Simulation summary

compound, symmetry, system, method, remark, result, observed
rhombohedral BaTiO3, -, [0001] axis strained uniaxially by +1%, GW (G₀W₀@LDA), -, calculated Eg (direct) 4.899 eV, "unstrained BaTiO3 (P4mm): smallest direct gap = 3.05 eV (298 K, optical absorption)"
hexagonal Rh-Co compound RhCo, P-6m2, biaxially strained by -1.2% in the (10-10) plane, PBE, -, density of electronic states g(E) within roughly 0.2 eV on either side of the Fermi level 1.103 states/eV per atom; mean Fermi speed 3.584 10⁵ m/s; spin polarization near EF -9.87 %; maximum local spin moment 1.935 μ_B, -
monoclinic ordered In0.625Ga0.375Te, C2, [100]–[010] shear strain: +0.75%, HSE06, -, calculated bandgap 0.65 eV, -
monoclinic tantalum niobium oxide (TaNbO5), Pm, biaxially strained by -1% in the (010) plane, LDA, doubtful, hole conductivity effective mass (directional harmonic mean) 2.052 mₑ, -
orthorhombic GeSe, Ibam, P = 2 GPa, revTPSS, -, density of electronic states g(E) within roughly 0.4 eV on either side of the Fermi level 0.228 states/eV per atom, -
trigonal cadmium manganese telluride (CdMn3Te4), P-3m1, P = 1.5 GPa, optB86b-vdW, -, net spin moment 0.60 μB/atom, -
cubic Cu6FeGeS8, F-43m, P = 20 GPa, SCAN, -, net spin moment 0.14 μB/atom, -
Sc2MnSe4, Fd-3m, -, LDA, -, maximum local spin moment 4.628 μ_B, "ordered moment = 3.57 μB (for Mn, 1.25 K, neutron powder diffraction)"
ZnPtF6, R-3, +1% uniaxial strain along [11-20], PBEsol, doubtful, CBM effective mass 2.64 mₑ, -
alpha-Sc, -, -, PBEsol, -, density of electronic states g(E) within roughly 0.2 eV on either side of the Fermi level 1.910 states/eV per atom; mean Fermi speed 2.480 10⁵ m/s, -
monoclinic Al3B5N8, Pm, -, LDA, -, calculated bandgap 1.26 eV, -
sudburyite (PdSb), -, -, vdW-DF-C09, -, mean atomic volume 20.7 Å³/atom, volume = 20.10 Å³/atom (diffraction)
trigonal Pb2SbBr, P3m1, -, HSE06, -, calculated Eg (direct) 0.828 eV, -
orthorhombic Sm-Co-Ga compound Sm6Co2Ga, Immm, -, PBE, -, lattice parameter a 9.439 angstrom; unit-cell edge length b 9.804 angstrom; c lattice constant 10.04 angstrom, -
trigonal ordered GaSe0.25S0.75, P3m1, biaxially strained by +1.6% in the (0001) plane, HSE06@PBE, -, calculated Eg (direct) 1.749 eV, -
cubic SrF2, Fm-3m, biaxially strained by -2% in the (110) plane, HSE06@PBE, -, calculated Eg (direct) 9.246 eV, -